Calculated properties

According to PW91, TiVSi₂ in Immm (uniaxially strained by +2% along [001]) has a density of states within about 0.2 eV of the Fermi level of 0.644 states/eV per atom and a mean Fermi velocity of 4.033 10⁵ m/s. At the DFT (PBE) level, BaCd₄La in F4̄3m (uniaxially strained by +1.5% along [001]) shows a density of states within about 0.2 eV of the Fermi level of 0.695 states/eV per atom. At the DFT-LDA level, Ta₂NbSe₂Te₄ in Cm (uniaxial ε_[001] = +1.5%, ε⊥ = 0) shows a density of states within about 0.2 eV of the Fermi level of 0.343 states/eV per atom. At the DFT (PBEsol) level, TaHf₄C₂N₃ in R3̄m (+1.6% isotropic strain within the (0001) plane) shows a density of states within about 0.2 eV of the Fermi level of 0.285 states/eV per atom, an energy relative to the unstrained cell of 9.052 meV/atom and a mean in-plane stress, positive in tension of 8.078 GPa. According to DFT (PBE), SrAl₂PbO₆ in P4/mmm (pressure: 3 GPa) has a density of states within about 0.2 eV of the Fermi level of 0.528 states/eV per atom. According to DFT (PBE), YCoGa5 in P4/mmm (+3% biaxial strain in the (001) plane) has a density of states within about 0.2 eV of the Fermi level of 0.334 states/eV per atom, an energy relative to the unstrained cell of 15.05 meV/atom and a mean in-plane stress, positive in tension of 4.525 GPa. At the r2SCAN meta-GGA level, ZrTaTi₂Si₄ in Pmmm (pressure: 2 GPa) shows a density of states within about 0.2 eV of the Fermi level of 0.494 states/eV per atom. At the DFT-LDA level, double perovskite Ba₂FeMoO₆ (pressure: 4 GPa) shows a density of states within about 0.2 eV of the Fermi level of 0.207 states/eV per atom, a spin polarisation near the Fermi level of -99.69 % and a largest spin moment on one atom of 3.635 μB. In the lab, Ba2FeMoO6 (Fm-3m) at ambient pressure shows an ordered moment of 4.1 μB (for Fe, 10 K, neutron powder diffraction). At the WC level, Ag₃In in P3̄m1 (-2.4% isotropic strain within the (0001) plane) (remark: doubtful) shows a density of states within about 0.2 eV of the Fermi level of 0.256 states/eV per atom and a mean Fermi velocity of 12.20 10⁵ m/s. At the WC level, Pb₃HgTaP₄ in P4̄3m (pressure: 8 GPa) shows a density of states within about 0.2 eV of the Fermi level of 0.427 states/eV per atom. According to revTPSS, Ru₂Ni₂CuAl₅ in P2/m (uniaxially strained by -1.2% along [001]) has a density of states within about 0.2 eV of the Fermi level of 0.347 states/eV per atom. According to DFT (PBEsol), SbTe₄ in P4/mcc (+2.4% isotropic strain within the (001) plane) (remark: doubtful) has a density of states within about 0.2 eV of the Fermi level of 0.494 states/eV per atom and an energy relative to the unstrained cell of 13.09 meV/atom. According to DFT (PBEsol), a sheet of NbS2 (on the lattice of NbSe2) has a density of states within about 0.2 eV of the Fermi level of 0.659 states/eV per atom. At the DFT (PBEsol) level, RuNiCuAl in P4mm (uniaxially strained by -2% along [001]) shows a density of states within about 0.2 eV of the Fermi level of 0.990 states/eV per atom, a mean Fermi velocity of 2.582 10⁵ m/s and an energy relative to the unstrained cell of 2.020 meV/atom. According to DFT-LDA, OsBC in P63mc has a density of states within about 0.2 eV of the Fermi level of 0.441 states/eV per atom. According to RPBE, CoPd in P6̄m2 (uniaxially strained by -1.2% along [112̄0]) has a density of states within about 0.2 eV of the Fermi level of 0.980 states/eV per atom, a mean Fermi velocity of 3.436 10⁵ m/s, a spin polarisation near the Fermi level of -72.86 % and a largest spin moment on one atom of 1.959 μB. As measured, unstrained CoPd (phase not stated) has an ordered moment of 2 μB (for Co, neutron diffraction).